Computed values

| Compound | Space group | System | Method | Remark | Result | expt. |
|---|---|---|---|---|---|---|
| rhombohedral HfSnO4 | R-3m, rhombohedral | - | optB86b-vdW | - | mean electron effective mass 0.36 electron masses | - |
| orthorhombic GaAlPSb | I2_12_12_1, orthorhombic | [100]–[001] shear strain: +1.8% | PBE0@PBE | - | theoretical band gap 1.6 eV | - |
| trigonal InAl4BN6 | P3m1, trigonal | - | HSE03 | - | theoretical smallest direct gap 2.166 eV | - |
| orthorhombic HfGeO4 (hafnium germanate) | Pnc2, orthorhombic | - | GGA-PBE | - | volume 11 Å³ per atom | HfGeO4 (I41/a): volume = 10.34 Å³/atom (diffraction) |
| trigonal Si6CGe5 | P3m1, trigonal | biaxially strained by +0.8% in the (0001) plane | GFN1-xTB (tight binding) | - | theoretical band gap 0.0 eV | - |
| monoclinic ordered Sn0.5Ge0.5O2 | P2/c, monoclinic | - | r²SCAN | without LO-TO splitting | highest zone-center phonon frequency 791 cm⁻¹ | - |
| rhombohedral Sr3MnPtO6 | R-3c, rhombohedral | - | PBE+U | - | volume 14 Å³ per atom | - |
| cubic SrSnTi2O6 | Fm-3m, cubic | - | SevenNet-0 (machine-learned potential) | - | volume 12 Å³ per atom | - |